{"formula": "ordered Ga0.8Al0.2N", "sg": "#115", "xc": "HSE06 hybrid DFT", "computed least direct gap [eV]": 3.13, "computed band gap with spin-orbit coupling [eV]": 3.12, "lab value": "Ga0.8Al0.2N (alloy, P63mc): optical gap = 3.88 eV (film, n-type, on sapphire, from transmission cut-off near 320 nm, nominal composition, optical transmission)"}
{"formula": "Al2Ir4Ta3Sb3(110) slab", "sg": "#215", "xc": "r2SCAN+rVV10", "surface energy [J/m²]": 2.44}
{"formula": "Sc4InGa", "sg": "P-6m2", "case": "(11-24) surface", "xc": "r2SCAN meta-GGA", "surface energy [J/m²]": 1.31}
{"formula": "BeCdTe2", "sg": "#33", "case": "carriers: holes", "xc": "HSE06 with spin-orbit coupling where it matters, averaged at 300 K, over all directions", "mean hole mass in HSE06 [mₑ]": 0.48}
{"formula": "In2Cd2Se5", "sg": "#160", "xc": "HSE06 hybrid DFT", "computed least direct gap [eV]": 0.55}
{"formula": "LiGdMg14Se16", "sg": "I4/mmm", "xc": "HSEsol", "density [g/cm³]": 4.47, "energy above competing phases [meV/atom]": 13}
{"formula": "YCoSi3", "sg": "I4mm", "case": "dilute Ga solute", "xc": "r2SCAN meta-GGA", "change of volume by one atom of Ga [Å³]": 3.2}
{"formula": "CdIn2Sn2Se2S6", "sg": "Imm2", "xc": "HSE06 hybrid DFT", "computed least direct gap [eV]": 1.57}
{"formula": "Ni19FeO20", "sg": "C2/c", "xc": "r2SCAN+U", "net moment [μB per atom]": 0.05}
{"formula": "alpha-germanium monoselenide", "sg": "#62", "xc": "vdW-DF3-opt2", "volume [Å³ per atom]": 23.3, "lab value": "volume = 22.57 Å³/atom (diffraction)"}
{"formula": "stannous oxalate", "sg": "#15", "xc": "HSE06 hybrid DFT", "computed least direct gap [eV]": 3.85, "computed band gap with spin-orbit coupling [eV]": 3.83}
{"formula": "MnFeSi", "sg": "Pnma", "xc": "r2SCAN meta-GGA", "energy of formation [eV per atom]": -0.35}
{"formula": "SnThLiP3", "sg": "#164", "xc": "an optimally tuned hybrid (PBE-based, with a spin-orbit correction)", "computed excess of the least direct gap over the band gap, by the optimally tuned hybrid [eV]": 0.00}
{"formula": "Au3PtK2", "sg": "#166", "xc": "r2SCAN meta-GGA", "bulk modulus [GPa]": 78}
{"formula": "ScGa(BO3)2", "sg": "R-3", "xc": "r2SCAN meta-GGA", "shear modulus [GPa]": 100, "Young's modulus [GPa]": 257}
{"formula": "boric oxide", "sg": "#81", "xc": "r2SCANh", "energy of formation [eV per atom]": -2.50, "lab value": "B2O3 (phase not stated): formation enthalpy = -1272.8 kJ/mol (298 K, crystalline)"}
{"formula": "Sr2ScRhO6", "sg": "P21/c", "xc": "r2SCAN meta-GGA", "density [g/cm³]": 5.52, "energy above competing phases [meV/atom]": -67, "cohesive energy [eV/atom]": 5.60, "states at Fermi level [per eV per atom]": 0.32}
{"formula": "AgBeGaTe3", "sg": "Cm", "xc": "HSE06 hybrid DFT", "computed least direct gap [eV]": 1.37, "computed band gap with spin-orbit coupling [eV]": 1.10}
{"formula": "SnAg2Ca6Te3", "sg": "#12", "xc": "r2SCAN+rVV10", "energy of formation [eV per atom]": -1.02}
{"formula": "Tl3Pd5(10-10) slab", "sg": "#164", "xc": "r2SCAN meta-GGA", "surface energy [J/m²]": 0.81}
{"formula": "Li4Au", "sg": "I4/m", "xc": "r2SCAN+rVV10", "volume [Å³ per atom]": 15.8}
{"formula": "AgYBaSe3", "sg": "#63", "xc": "r2SCAN meta-GGA", "net moment [μB per atom]": 0.00}
{"formula": "Sm2MnInO6", "sg": "P21/c", "xc": "r2SCAN+U", "remark": "4f levels left out", "computed least direct gap [eV]": 1.73}
{"formula": "ordered CuIn0.75Al0.25Se2", "sg": "#1", "xc": "r2SCAN+rVV10", "bulk modulus [GPa]": 67}
{"formula": "CrTi5N6", "sg": "C2/m", "xc": "r2SCAN meta-GGA", "bulk modulus [GPa]": 290}
{"formula": "GaYS2", "sg": "#166", "xc": "r2SCAN meta-GGA", "net moment [μB per atom]": 0.00}
{"formula": "Sn2CaSb2", "sg": "#166", "xc": "r2SCAN meta-GGA", "computed band gap [eV]": 0.00}
{"formula": "InZnAgTe3", "sg": "#8", "xc": "r2SCAN+rVV10", "density [g/cm³]": 5.87, "energy above competing phases [meV/atom]": 14, "cohesive energy [eV/atom]": 2.86}
{"formula": "CaLiNaI4", "sg": "#10", "xc": "r2SCAN meta-GGA", "density [g/cm³]": 3.84, "energy above competing phases [meV/atom]": 12, "cohesive energy [eV/atom]": 3.00}
{"formula": "Ti6Hf2ScN9", "sg": "#148", "xc": "r2SCAN meta-GGA", "density [g/cm³]": 7.40, "energy above competing phases [meV/atom]": 27, "cohesive energy [eV/atom]": 6.84, "states at Fermi level [per eV per atom]": 0.36}
{"formula": "LaCo2Al9", "sg": "I41/amd", "case": "(110) surface, no spin", "xc": "r2SCAN meta-GGA", "work function [eV]": 3.87}
{"formula": "CdCa3O4", "sg": "#221", "xc": "HSE06 hybrid DFT", "computed least direct gap [eV]": 3.47, "computed band gap with spin-orbit coupling [eV]": 2.62}